Simulation summary

Compound, Symmetry, System, Functional, Remark, Maximum zone-center phonon frequency (no LO-TO splitting) [1/cm], expt.
Cd4SSe2Te, R3m, -, MACE-MPA-0 (machine-learned potential), without LO-TO splitting, 247, -
BaCaAuSb, F-43m, -, WC, without LO-TO splitting, 132, -
LiInS2, R-3m, -, MACE-MPA-0 (machine-learned potential), without LO-TO splitting, 288, "LiInS2 (Pna21): highest zone-centre phonon 400 cm⁻¹ (at room temperature, by infrared reflectivity, on a single crystal)"
GaAl4N2P3, I-4m2, -, r2SCAN, without LO-TO splitting, 618, -
CsFeF6, R-3m, on the lattice of FrFeF6, PBEsol, without LO-TO splitting, 665, -
ordered CdSe0.5Te0.5, P3m1, -, vdW-DF3-opt2, without LO-TO splitting, 170, -
Mg6CdZnTe8, P4/mmm, -, MACE-MPA-0 (machine-learned potential), without LO-TO splitting, 165, -
Ba4PbTeSe4, I4/m, on the lattice of Sr4PbTeSe4, PBEsol, without LO-TO splitting, 164, -
ZrAs2O6F2, P-3m1, -, SevenNet-0+D3(BJ) (machine-learned potential), without LO-TO splitting, 971, -
MnFeInGa, Pmmm, -1% (010) biaxial strain, HSE06, without LO-TO splitting, 214, -
CdZn2S3, Cc, at p = 2 GPa, r2SCAN, without LO-TO splitting, 342, -
FeCoNi2, P4/mmm, "+2% biaxial strain in the (001) plane, other dimensions held", HSE06, without LO-TO splitting, 278, -